Simulation summary

LiMn2Si2Te6 (P312) by r²SCAN -> theoretical density 5.21 g/cc, energy above the convex hull of competing phases 55 meV per atom, cohesive energy per atom 3.21 eV per atom, total DOS at the Fermi energy 0.24 per eV per atom
triclinic Ba3Ni6V2O8(AsO4)4 (P1) by r2SCAN+U -> K_0 71 GPa
cubic La2NiSn6 (Fm-3m) by r²SCAN -> ΔH_f -0.4 eV per atom
rhombohedral K6BaTh6F30 (R-3), (02-21) surface by r²SCAN -> surface energy per unit area 0.6 J/m²
Fe8Co16BeSn7 (Fm-3m) by r²SCAN -> K_0 185 GPa
tetragonal NaAlSi2As4 (I-4) by r²SCAN -> calculated band gap 1.0 eV
hexagonal Ba3Ta6Si4O26 (P-62m) by BEEF-vdW -> net magnetic moment μ 0.0 μB per atom
tetragonal Hg2SnSiP4 (I-4), Na-for-Hg substitution (NaHg) by the study of a defect (r2SCAN, against HSE06's band edges) -> mid-gap defect formation energy in the most favourable chemical-potential limit 0.97 eV
orthorhombic Cr3Mo2O12 (Pbcn) by r²SCAN -> largest site-resolved magnetic moment 2.26 μB, magnetisation μ_0M 0.00 T, energy change from FM to the most stable non-FM ordering -21 meV per magnetic atom
Y4Zr3O12 (P-1), (20-1) surface by r²SCAN -> surface energy per unit area 1.2 J/m²
α-NiAs2, (0 1 0) surface, no spin by r²SCAN -> E_vac − E_F 5.0 eV
monoclinic CuNi4O5 (C2/m) by r2SCAN+U -> largest site-resolved magnetic moment 1.65 μB, magnetisation μ_0M 0.00 T, energy change from FM to the most stable non-FM ordering -97 meV per magnetic atom
rhombohedral CuScHf3Ge4Se12 (R3m) by r2SCAN+D4 -> ΔH_f -1.0 eV per atom
monoclinic Li2CaLuMgAlN4 (P2_1/c) by r²SCAN -> K_0 134 GPa
Sb2SeS2 (C2/m) by G0W0 with spin-orbit coupling -> calculated band gap 1.7 eV; vs lab value: Sb2SeS2 (alloy, Pnma): band gap 1.42 eV (film, optical transmission)
Hf4Ge3 (I-43d) by r²SCAN -> K_0 138 GPa
cubic CdMn3Te4 (P-43m) by r2SCAN+rVV10 -> ΔH_f -0.5 eV per atom
triclinic Ag8Al7TcF32 (P-1) by r²SCAN (remark: the magnetic order is undecided) -> largest site-resolved magnetic moment 1.17 μB, magnetisation μ_0M 0.04 T, energy change from FM to the most stable non-FM ordering 0.0 meV per magnetic atom
Nb2Ni3Si (P63/mmc) by GGA-PBEsol -> atomic volume 13 A^3/atom
monoclinic GeSiAs (C2/m) by r2SCAN+rVV10 -> atomic volume 24 A^3/atom
monoclinic Y2Si2O7 (P2_1/m) by r²SCAN -> energy of the self-trapped hole level above the valence band maximum 2.53 eV, self-trapping energy E_ST of a hole 1.05 eV
LuCuS2 (P3m1) by GGA-PBEsol -> modulus of elasticity in shear 40 GPa, elastic modulus (E) 104 GPa
orthorhombic BaBeO2 (Fmmm) by r²SCAN -> ΔH_f -2.8 eV per atom
trigonal Co2TiO3(TeO3) (P-3) by r2SCAN+U+rVV10 -> modulus of elasticity in shear 36 GPa, elastic modulus (E) 91 GPa